{"compound": "intermetallic Fe3CoNi8", "space_group": "No. 10", "system": "(010) plane strained biaxially by +3%", "method": "DFT (PBE)", "net magnetic moment μ [μ_B/atom]": 1.24}
{"compound": "intermetallic CoPd", "space_group": "No. 166", "system": "+1.5% equibiaxial strain in (10-10), other strain components zero", "method": "WC", "net magnetic moment μ [μ_B/atom]": 1.10, "measured": "unstrained CoPd (alloy, Fm-3m): saturation moment per atom = 1.165 μB (magnetic induction)"}
{"compound": "L12-ordered NiPt3", "system": "(110) plane strained biaxially by -1.2%", "method": "DFT (PBE)", "net magnetic moment μ [μ_B/atom]": 0.00}
{"compound": "tantalum manganese boride (Ta3Mn5B2)", "space_group": "No. 127", "method": "DFT (PBE)", "net magnetic moment μ [μ_B/atom]": 0.35}
{"compound": "CaCu5-type LaCo5", "space_group": "No. 191", "system": "(0001) plane strained biaxially by -2%", "method": "vdW-DF2", "net magnetic moment μ [μ_B/atom]": 1.11, "measured": "unstrained LaCo5 (CaCu5 type, P6/mmm): saturation moment per atom = 1.18 μB"}
{"compound": "Heusler Co2MnGa", "method": "DFT (PBE)", "net magnetic moment μ [μ_B/atom]": 1.02, "measured": "saturation moment per atom = 0.975 μB (L2_1 full Heusler, single crystal, 50 K, vibrating sample magnetometry)"}
{"compound": "intermetallic FeNiBi2", "space_group": "No. 65", "system": "uniaxial strain ∥ [100]: +2.4%, transverse dimensions constant", "method": "DFT (PBEsol)", "net magnetic moment μ [μ_B/atom]": 0.63}
{"compound": "intermetallic Fe7Co", "space_group": "No. 47", "method": "vdW-DF-C09", "remark": "doubtful", "net magnetic moment μ [μ_B/atom]": 0.35}
{"compound": "cesium cobalt fluoride (Cs2CoF4)", "space_group": "No. 139", "method": "PBE+U", "net magnetic moment μ [μ_B/atom]": 0.43}
{"compound": "MoCoSi", "space_group": "F-43m", "system": "on the lattice of HfCoSi", "method": "DFT (PBEsol)", "net magnetic moment μ [μ_B/atom]": 0.26}
{"compound": "W2Rh3Co3", "space_group": "Amm2", "method": "DFT-LDA", "net magnetic moment μ [μ_B/atom]": 0.00}
{"compound": "AgCrP2Se6", "system": "2D sheet, +3.6% in-plane uniaxial strain perpendicular to the shortest lattice vector", "method": "WC", "net magnetic moment μ [μ_B/atom]": 0.30}